DFT results

lanthanum scandate (LaScO3) (#187) | PET-OMat-S (machine-learned potential) | mean atomic volume 19 Å3/atom; vs experimental value: LaScO3 (Pnma): volume = 13.31 Å³/atom (diffraction)
rocksalt barium selenide, +1% (001) biaxial strain, out-of-plane dimension fixed | PBEsol | E_strain 2.023 meV/atom | mean in-plane normal stress in the tension-positive convention 1.003 GPa
PdAuGaSb (P3m1) | WC | heat of formation -0.2 eV atom⁻¹
ε-titanium hydride (#139), at 3 GPa | PBEsol | bulk elastic modulus 162 GPa; vs experimental value: TiH2 (I4/mmm): bulk modulus = 146 GPa (powder, synchrotron X-ray diffraction in a diamond anvil cell to 34 GPa)
gallium phosphide (GaP) | LDA | hole effective mass (harmonic mean over directions) 0.208 mₑ | Hill shear modulus 56.19 GPa | VRH Young's modulus 139.7 GPa | second-order elastic constant C11 142.9 GPa | second-order elastic constant C12 64.37 GPa; vs experimental value: hole mass = 0.6 m_e (single value), shear modulus = 55.3 GPa (isotropic average of measured elastic constants), Young's modulus = 140 GPa, C11 = 138.2 GPa (single crystal, 300 K), C12 = 62.53 GPa (single crystal, 300 K)
purple gold (AuAl2) | PBE | heat of formation -0.4 eV atom⁻¹; vs experimental value: formation enthalpy = -30.2 kcal/mol (298 K)
NbHfCSi (#123) | LDA | D(E) averaged from about 0.2 eV below to about 0.2 eV above E_F 0.418 states/eV per atom | average electron speed at the Fermi level 5.064 10⁵ m/s
Ir2RhAg (P3m1) | PBE | mean atomic volume 15 Å3/atom
Ti3Ru2 (#139) | MACE-MPA-0 (machine-learned potential) | softest optical mode frequency at q = 0 (negative if unstable) 120.2 cm^-1
TiPd3 (#221), constrained to the Pd3Sn lattice | PBEsol | computed bandgap 0.0 eV
TaNi2Ga (Fm-3m) | PBEsol (remark: without LO-TO splitting) | highest phonon wavenumber at q = 0 (without LO–TO splitting) 198 cm^-1
gallium arsenide (GaAs), +1.5% uniaxial strain parallel to [001] | PBE | mean atomic volume 24 Å3/atom; vs experimental value: unstrained GaAs (F-43m): volume = 22.59 Å³/atom (diffraction)
anatase-type zirconia (#141) | LDA | mean atomic volume 14 Å3/atom; vs experimental value: ZrO2 (P21/c): volume = 11.88 Å³/atom (diffraction)
B2PSb (#160) | rev-vdW-DF2 | softest optical mode frequency at q = 0 (negative if unstable) 149.9 cm^-1
In2SbN (#115) | PBE | D(E) averaged from about 0.4 eV below to about 0.4 eV above E_F 0.441 states/eV per atom
ZrAlCN (#160) | MACE-MPA-0 (machine-learned potential) (remark: without LO-TO splitting) | highest phonon wavenumber at q = 0 (without LO–TO splitting) 622 cm^-1
AlNiRuMo (#99) | PBEsol | ρ_0λ averaged over transport directions 8.867 10⁻¹⁶ Ω m² | ab-plane ρ × λ 7.144 10⁻¹⁶ Ω m² | ρλ product along [001] 17.13 10⁻¹⁶ Ω m² | VRH Poisson's ratio 0.293 | polycrystalline longitudinal sound velocity 6.461 km s⁻¹ | transverse sound velocity v_t of the polycrystalline aggregate 3.495 km s⁻¹
PbSr (#63), constrained to the SrSn lattice | LDA | D(E) averaged from about 0.2 eV below to about 0.2 eV above E_F 0.455 states/eV per atom
hawleyite (cadmium sulfide) | PBEsol | VRH Poisson's ratio 0.372 | polycrystalline longitudinal sound velocity 4.192 km s⁻¹ | transverse sound velocity v_t of the polycrystalline aggregate 1.894 km s⁻¹ | elastic-constant Debye temperature T_D 218.0 K; vs experimental value: CdS (P63mc): Poisson's ratio = 0.38, longitudinal speed of sound = 4.5 km/s (300 K); CdS (wurtzite, P63mc): transverse speed of sound = 1.84 km/s, Debye temperature = 215 K (calorimetric, low-temperature limit)
B2 ruthenium aluminide (#221) | PBEsol | cell length a 2.975 Å | mass per unit volume 8.072 g cm⁻³ | mean distance to the closest neighbouring atom 2.577 Å | shortest Al nearest-neighbour distance 2.577 Å | maximum distance from Al to its first-shell neighbors 2.577 Å; vs experimental value: a = 2.992 Å (diffraction), density = 7.95 g/cm³ (B2)
ordered Mg0.5Zn0.5O (#187), -1% (0001) biaxial strain | optB88-vdW | hole effective mass (harmonic mean over directions) 1.028 mₑ | E_strain 2.680 meV/atom | mean in-plane normal stress in the tension-positive convention -2.834 GPa
Sc3BTl (#221) | PET-OMAD-S (machine-learned potential) | bulk elastic modulus 74 GPa
beryllium (Be) (#194), +2.4% uniaxial strain parallel to [0001] | r2SCAN | phonon-limited electrical resistivity ρ_c at 300 K 4.697 μΩ cm | electron mean free path λ (300 K) 66.89 nm; vs experimental value: unstrained Be (P63/mmc): resistivity = 3.57 μΩ cm (along c, 298 K)
aluminum (Al), +0.5% uniaxial strain parallel to [110] | r2SCAN | electron-phonon coupling constant λ 0.377 | electron mean free path λ (300 K) 26.89 nm; vs experimental value: unstrained Al (Fm-3m): electron–phonon coupling constant = 0.4